Simulation summary

Q: What does HSE06+BSE give for triclinic Ge3 Mg4 N8 Sn1 [No. 1]?
A: The real part of the complex refractive index at 589 nm with excitonic effects is 2.308.

Q: What does LDA give for a neutral missing indium atom (site 1 of 3) in monoclinic Al3 As2 In3 N4 [No. 8] (relative to the pure elements, supercell of 36 atoms) (remark: doubtful: it includes the strain energy of another functional's geometry)?
A: The ΔEf is -0.17 eV.

Task: estimate the r2SCAN result for a substitutional barium impurity at the potassium site in tetragonal Cl6 K2 Mn1 Na1 [No. 87] (1-in-6 replacement).
Answer: lattice parameter a 6.945 Å, c-axis length 10.63 Å, average distance from the impurity site to the 8 nearest atoms 3.316 Å and per-atom volume change ΔV/V0 0.977 %

Task: estimate the r2SCAN+rVV10 result for a neutral S-on-Se antisite (site 1 of 3) in In4Se3S [Imm2] (32-atom cell, from the pure elements).
Answer: ΔEf -0.19 eV

Task: estimate the PBE0 result for trigonal Rb3 Se1 Te2 [No. 143] (remark: doubtful: it includes the strain energy of another functional's geometry).
Answer: excess enthalpy over a mechanical mixture of P-62m RbSe and P-62m RbTe 6.609 meV per atom

Q: What does evGW@r2SCAN give for a substitutional arsenic impurity at the selenium site (next to 1 Cr, 3 Na and 2 Sc) in monoclinic Cr1 Na2 Sc1 Se4 [No. 10] (1-in-16 replacement) (remark: doubtful)?
A: The calculated largest Eg near the Fermi energy is 1.066 eV and the calculated E_LUMO − E_HOMO is 1.066 eV.

Q: What does HSE06 give for RbMg4As3 [P4/mmm]?
A: The lattice parameter a is 4.450 Å, the c-axis length is 10.60 Å, the theoretical density is 3.224 g cm⁻³, the average nearest-neighbour interatomic distance is 2.787 Å and the mean bond length at the Rb site for 20-fold coordination is 4.137 Å.

Q: What does HISS give for orthorhombic Bi4 In8 S3 Se1 [No. 21]?
A: The cell volume per atom is 26.5 A^3/atom.

Q: What does PBEsol give for Mn3FeAl2B4 [Cm]?
A: The theoretical density is 5.882 g cm⁻³, the average nearest-neighbour interatomic distance is 1.994 Å, the lattice parameter a is 5.760 Å, the lattice parameter b is 5.650 Å, the c-axis length is 5.700 Å and the conventional unit cell angle β is 104.6 deg.

Q: What does HSE06 give for tetragonal Cs1 H4 K1 Pd1 [No. 119]?
A: The calculated band gap is 3.68 eV.

Task: estimate the optPBE-vdW result for the (100) face of tetragonal Ge1 La1 Ru2 Si1 [No. 107] (t_film = 8.5 Å).
Answer: average DOS within approximately ±0.2 eV of the Fermi level 0.802 states/eV per atom

Q: What does LAK give for wüstite (FeO)?
A: The magnetization M is 2.00 Bohr magnetons per atom.

Task: estimate the HISS result for the (110) face of tetragonal Ag1 Co1 Cu4 [No. 99] (t_film = 5.5 Å).
Answer: magnetization M 0.35 Bohr magnetons per atom

Q: What does PBEsol give for a substitutional selenium impurity at the bromine site (site 2 of 2) in monoclinic As1 Br2 Ca4 P1 [No. 10] (1-in-8 replacement) (remark: doubtful)?
A: The total magnetic moment per cell is 0.164 μB and the largest atomic spin magnetic moment is 0.018 μB.

Task: estimate the LDA result for a neutral scandium-on-indium antisite defect in monoclinic Al1 In2 N7 Sc4 [No. 12] (42-atom supercell).
Answer: calculated largest Eg near the Fermi energy 0.808 eV and calculated E_LUMO − E_HOMO 0.808 eV

Task: estimate the r2SCAN result for orthorhombic In6 Sc5 Ti1 [No. 71].
Answer: lattice parameter a 4.461 Å, lattice parameter b 8.766 Å, c-axis length 13.36 Å, theoretical density 6.112 g cm⁻³, average nearest-neighbour interatomic distance 3.097 Å and min. internuclear distance 3.065 Å

Task: estimate the HSE06 result for the (100) surface of BaMgBiF [P4/nmm] (7.0 Å film).
Answer: calculated band gap 0.91 eV
Experimentally, bulk BaMgBiF (LaOAgS-type (1111) tetragonal, P4/nmm) has a band gap of 0.9 eV (powder, diffuse reflectance).

Task: estimate the HSE06 result for a neutral O interstitial in In5Ga3P8 [Cm] (32-atom cell).
Answer: calculated largest Eg near the Fermi energy 1.803 eV and calculated E_LUMO − E_HOMO 1.803 eV

Task: estimate the OFR2 result for monoclinic Al3 In3 Se2 Te4 [No. 8] (remark: doubtful).
Answer: CBM effective mass 0.30 m_0

Task: estimate the PET-OMat-S (machine-learned potential) result for a substitutional tungsten impurity at the germanium site in tetragonal Ge2 Hf3 [No. 127] (1-in-12 replacement).
Answer: substitutional energy 2.93 eV

Task: estimate the PBEsol result for a neutral zinc-on-zirconium antisite defect in cubic Zn3 Zr1 [No. 221] (32-atom supercell).
Answer: average DOS within approximately ±0.4 eV of the Fermi level 0.614 states/eV per atom

Task: estimate the TM result for the (010) face of monoclinic Ba2 Ga2 Pd1 [No. 12] (t_film = 8.6 Å).
Answer: electron work function 2.70 eV

Q: What does r2SCAN give for a substitutional antimony impurity at the tellurium site (site 3 of 3) in a sheet of Hf1 Se3 Te3 Zr2 (1-in-9 replacement)?
A: The average DOS within approximately ±0.4 eV of the Fermi level is 0.159 states/eV per atom.

Task: estimate the RPA@r2SCAN result for hexagonal Mo2 N3 Nb1 [No. 182].
Answer: excess enthalpy over a mechanical mixture of P63/mmc MoN and P63/mmc NbN -12.69 meV per atom